Simulation summary

MnP-type NiSi (Pnma)
functional: DFT (r2SCAN)
net moment: 0.0 μB per atom

Y4Ir3 (I4/mmm)
functional: DFT (r2SCAN)
volume: 23 Å³ per atom

VB2 (I41/amd), (110) surface
functional: DFT (r2SCAN)
surface energy: 2.3 J/m²

MgZnS2 (P-4m2)
functional: DFT (r2SCAN)
density: 3.03 g/cm³
energy above competing phases: 31 meV/atom
cohesive energy: 3.57 eV/atom

Sr6NbO8 (Fm-3m)
functional: hybrid DFT (HSE06)
calculated band gap: 1.3 eV

Li2Ca2MgSn2Te6 (R3m)
functional: DFT (r2SCAN)
density: 4.88 g/cm³
energy above competing phases: 33 meV/atom
cohesive energy: 3.32 eV/atom

Na2Li2Zn3S5 (R3m), (10-17) surface
functional: DFT (r2SCAN)
surface energy: 0.5 J/m²

SrCa2Al6C6 (P-31m), (2-1-11) surface plane
functional: PET-MAD, on structures that it relaxed and DFT didn't
remark: on (2−1−11), with the saddle 0.88 eV below the gas
barrier to splitting gaseous H2O by a learned potential, which relaxed the structures: 0.00 eV

MgBe3Te4 (P-4m2)
functional: r²SCAN+rVV10
shear modulus: 29 GPa
Young's modulus: 75 GPa

GaO (Aea2)
functional: DFT (r2SCAN)
density: 4.90 g/cm³
energy above competing phases: 8 meV/atom
cohesive energy: 4.60 eV/atom

gamma′-Cu3Al
functional: DFT (r2SCAN)
shear modulus: 53 GPa
Young's modulus: 143 GPa
experimental value: Cu3Al (bcc, Im-3m): Young's modulus = 81.4 GPa (polycrystal, 873 K)

SiSe2 (I-42d), substitutional As on the Se site
functional: the study of a defect (r²SCAN, against HSE06's band edges)
defect's formation energy in mid-gap, under the growth that favours it: 0.99 eV

DyCo2In (Pmma)
functional: DFT (r2SCAN)
energy of formation: -0.3 eV per atom

Li2BeO2 (Pna21)
functional: hybrid DFT (HSE06)
calculated band gap: 7.8 eV

CaAc2ZrTe6 (P21/c), (1 1 0) surface plane
functional: r²SCAN+rVV10
surface energy: 0.6 J/m²

Cd4TeSe3 (P-43m)
functional: r²SCAN+rVV10
binding energy of a hydrogen-like donor: 12.3 meV
orbital radius of a hydrogen-like donor: 57.4 Å
static permittivity that screens a point charge: 10.2

Sc2WAl3 (R-3m)
functional: DFT (r2SCAN)
remark: the magnetic order is undecided
net moment: 0.0 μB per atom

double perovskite Ba2InNbO6
functional: hybrid DFT (HSE06)
calculated least direct gap: 5.17 eV

Mg2ZnBeTe4 (I-4)
functional: r²SCAN+rVV10, without spin-orbit coupling, at 300 K
density-of-states mass of the electrons: 0.43 mₑ
density-of-states mass of the holes: 2.10 mₑ

Sc2O3 (R-3c)
functional: DFT (r2SCAN)
energy of formation: -3.8 eV per atom
experimental value: Sc2O3 (Ia-3): formation enthalpy = -1908 kJ/mol (298 K, Kubaschewski thermochemical tables)

V3Pt4 (I4/mmm)
functional: DFT (r2SCAN)
energy of formation: -0.6 eV per atom

LiNiAu6 (P4/mmm)
functional: DFT (r2SCAN)
energy of formation: -0.2 eV per atom

In3Al5O12 (Ia-3d)
functional: DFT (r2SCAN)
density: 5.38 g/cm³
energy above competing phases: 48 meV/atom
cohesive energy: 5.68 eV/atom

Nb5WOs2 (R-3m), (10-11) surface plane
functional: DFT (r2SCAN)
work function: 3.6 eV

K3Cu3W2S7 (P21)
functional: DFT (r2SCAN)
shear modulus: 11 GPa
Young's modulus: 28 GPa

Ba2LuGa3O8 (P4/mmm)
functional: r²SCAN+rVV10
density: 7.40 g/cm³
energy above competing phases: 62 meV/atom
cohesive energy: 5.62 eV/atom

VReSi4 (P21/m)
functional: DFT (r2SCAN)
volume: 13 Å³ per atom

ZrNb2C2 (Immm)
functional: DFT (r2SCAN)
phonon-limited resistivity at 300 K along the best direction in r2SCAN: 11.98 μΩ cm
ratio of the highest to the lowest resistivity by direction in r2SCAN: 3.65
phonon-limited resistivity at 77 K by Ziman's formula in r2SCAN: 1.69 μΩ cm
rise of the phonon-limited resistivity with temperature at 300 K in r2SCAN: 0.443 % per K
Drude lifetime of the electrons at 300 K in r2SCAN: 16.5 fs
plasma energy in r2SCAN: 4.10 eV

Gd2O2(CO3) (Cmcm)
functional: DFT (r2SCAN)
shear modulus: 54 GPa
Young's modulus: 142 GPa

Zr2AsN2 (C2/c)
functional: DFT (r2SCAN)
shear modulus: 51 GPa
Young's modulus: 136 GPa

CaGaAlGe (P-3m1)
functional: DFT (r2SCAN)
density: 3.94 g/cm³
energy above competing phases: 17 meV/atom
cohesive energy: 3.61 eV/atom
states at Fermi level: 0.17 per eV per atom

BiSbSe2S (P-6m2)
functional: r²SCAN+D4
net moment: 0.0 μB per atom